{"compound": "TaWN₂", "space_group": "P-6m2, hexagonal", "system": "(11-20) surface plane, film thickness 8.7 Å", "method": "GGA-PBE", "mean distance to the nearest neighbour [Å]": 2.129, "distance between the film's outermost nuclei [Å]": 7.188, "shortest distance between two atoms [Å]": 2.041}
{"compound": "SnSi₅Ge₆", "space_group": "Pm, monoclinic", "system": "Al_Si (site 4 of 5), sublattice concentration 1/10", "method": "MACE-MPA-0 (machine-learned potential)", "substitution energy [eV]": 0.10}
{"compound": "PdAu", "space_group": "R-3m, rhombohedral", "system": "Hᵢ⁰, 32-site supercell, μ_Au at the Au-rich limit", "method": "GGA-PBE", "remark": "doubtful: it includes the strain energy of another functional's geometry", "formation energy [eV]": -0.03}
{"compound": "Ga₂Al₂N₃P", "space_group": "Pmm2, orthorhombic", "system": "Al_Ga⁰ (next to 4 N), simulation box of 32 atoms", "method": "GGA-PBE", "density of states within about 0.4 eV of the Fermi level [states/eV per atom]": 0.042}
{"compound": "NaLuO₂", "space_group": "I4₁/amd, tetragonal", "method": "PBE0@PBE", "theoretical band gap [eV]": 6.64}
{"compound": "HfZrO4", "space_group": "Pmmn", "system": "(100) surface, 7.1 Å film", "method": "WC", "ionization potential [eV]": 5.68}
{"compound": "WMo3S3Te5", "space_group": "Cm", "system": "neutral Mo vacancy (site 1 of 3), 24-atom cell, from the pure elements", "method": "LDA", "remark": "doubtful: it includes the strain energy of another functional's geometry", "formation energy [eV]": 3.96}
{"compound": "ZrS₂", "space_group": "P2₁/c, monoclinic", "system": "(001) surface plane, film thickness 6.2 Å", "method": "PET-MAD-S 1.6+D3(BJ) (machine-learned potential)", "surface energy [J/m2]": 0.79}
{"compound": "ordered Zr₀.₅Ti₀.₅GeSi", "space_group": "C2, monoclinic", "system": "(100) surface plane, film thickness 8.7 Å", "method": "LDA", "remark": "doubtful: it includes the strain energy of another functional's geometry", "surface energy [J/m2]": 1.73}
{"compound": "M'-YTaO₄", "space_group": "P2/c, monoclinic", "method": "MS2", "theoretical widest gap near the Fermi level [eV]": 4.225, "theoretical gap between filled and empty levels [eV]": 4.225, "experiment": "optical gap = 5.1 eV (at an unstated temperature, from absorption and luminescence, on a powder)"}
{"compound": "MgZnHgTe₃", "space_group": "Imm2, orthorhombic", "system": "(100) surface plane, film thickness 8.9 Å", "method": "GGA-PBEsol", "surface energy [J/m2]": 0.27}
{"compound": "InAlO₃", "space_group": "R3c, rhombohedral", "system": "Hᵢ⁰, simulation box of 40 atoms", "method": "GGA-PBE", "largest shift of a host atom [Å]": 0.154}
{"compound": "K₄HfCS₆", "space_group": "Imm2, orthorhombic", "system": "(010) surface plane, film thickness 11.3 Å", "method": "HSE06@PBE", "theoretical smallest direct gap [eV]": 2.893}
{"compound": "In₅GaSe₆", "space_group": "Cm, monoclinic", "method": "PBE+D3", "remark": "doubtful: it includes the strain energy of another functional's geometry", "formation energy [eV/atom]": -0.58}
{"compound": "NiO", "space_group": "Fm-3m, cubic", "system": "(001) surface plane, film thickness 12.3 Å", "method": "rigid-ion Morse (force field)", "surface energy [J/m2]": 1.11}
{"compound": "In3Ga3Al2As8", "space_group": "Pm", "method": "r2SCAN+D3(BJ)", "hole mass (harmonic mean over directions) [m_e]": 0.150}
{"compound": "ordered Si₀.₁₂₅Ge₀.₈₇₅", "space_group": "P-43m, cubic", "method": "GFN1-xTB (tight binding)", "transverse speed of sound in a polycrystal [km/s]": 2.742, "elastic Debye temperature [K]": 315.6}
{"compound": "TiTaRu₂", "space_group": "P4/mmm, tetragonal", "system": "Nb_Ti, sublattice concentration 1/8", "method": "SevenNet-l3i5 (machine-learned potential)", "substitution energy [eV]": 1.43}
{"compound": "ZrCo₂", "space_group": "Fd-3m, cubic", "system": "Va_Zr⁰, 24-site supercell, μ_Zr at the Zr-rich limit", "method": "LDA", "remark": "doubtful: it includes the strain energy of another functional's geometry", "formation energy [eV]": 2.34}
{"compound": "Ga₂AlN₃", "space_group": "P3m1, trigonal", "system": "Va_Ga⁰ (site 1 of 2), pure-element reservoirs, 24-atom supercell", "method": "SCAN", "remark": "doubtful: it includes the strain energy of another functional's geometry", "formation energy [eV]": 6.96}
{"compound": "TiSi₃O₈", "space_group": "P3m1, trigonal", "method": "r²SCAN", "lattice constant a [Å]": 5.364, "lattice constant c [Å]": 8.956, "density [g/cm³]": 1.935, "mean distance to the nearest neighbour [Å]": 1.623, "mean distance from Si to its 4 nearest neighbours [Å]": 1.615}
{"compound": "γ-CuI", "space_group": "F-43m", "method": "GGA-PBE", "volume [Å³/atom]": 28.5, "experiment": "volume = 27.74 Å³/atom (diffraction)"}
{"compound": "Sc₂Ge₂Se₅", "space_group": "P-3m1, trigonal", "system": "isolated sheet, 1 layer thick", "method": "MACE-MPA-0 (machine-learned potential)", "remark": "doubtful: it includes the strain energy of another functional's geometry", "formation energy [eV/atom]": -0.99}
{"compound": "Co₃NiSi₈", "space_group": "Cmmm, orthorhombic", "system": "Hᵢ⁰, pure-element reservoirs, 24-atom supercell", "method": "RPBE", "remark": "doubtful: it includes the strain energy of another functional's geometry", "formation energy [eV]": 1.15}
{"compound": "GeSiO4", "space_group": "P21/c", "method": "GGA-PBE", "volume [Å³/atom]": 8.8}
{"compound": "monoclinic CuF₂", "system": "(010) surface plane, film thickness 11.6 Å", "method": "r2SCAN+D3(BJ)", "remark": "doubtful: it includes the strain energy of another functional's geometry", "surface energy [J/m2]": 0.76}
{"compound": "CdHgZnTe₃", "space_group": "Cm, monoclinic", "system": "(010) surface plane, film thickness 9.2 Å", "method": "GLLB-SC", "theoretical band gap [eV]": 1.94}
{"compound": "LaIrSi₃", "space_group": "I4mm, tetragonal", "system": "(100) surface plane, film thickness 6.4 Å", "method": "GGA-PBE", "mean distance to the nearest neighbour [Å]": 2.536, "distance between the film's outermost nuclei [Å]": 4.420, "shortest distance between two atoms [Å]": 2.319}
{"compound": "ordered In₀.₅Al₀.₅N", "space_group": "P3m1, trigonal", "system": "Va_Al⁰, simulation box of 36 atoms", "method": "mBJ", "net spin moment of the cell [μB]": 3, "largest spin moment on one atom [μB]": 0.537}
{"compound": "wurtzite AlN", "system": "(10-10) surface plane, film thickness 8.1 Å", "method": "r²SCAN", "electron affinity [eV]": 2.83, "experiment": "AlN (wurtzite, P63mc): electron affinity = 1.9 eV (298 K)"}
{"compound": "IrRh₂Al₃", "space_group": "Cmmm, orthorhombic", "system": "Rh_Al⁰ (next to 2 Ir and 6 Rh), simulation box of 24 atoms", "method": "LDA", "density of states within about 0.4 eV of the Fermi level [states/eV per atom]": 0.369}
{"compound": "ScAlO₃", "space_group": "R3c, rhombohedral", "method": "SevenNet-0 (machine-learned potential)", "shear modulus (Hill average) [GPa]": 94.49, "Young's modulus (Hill average) [GPa]": 242.1, "elastic constant C11 [GPa]": 352.6, "elastic constant C12 [GPa]": 160.8, "elastic constant C13 [GPa]": 106.5, "elastic constant C33 [GPa]": 247.5, "experiment": "ScAlO3 (perovskite, Pnma): shear modulus = 140 GPa (isotropic aggregate)"}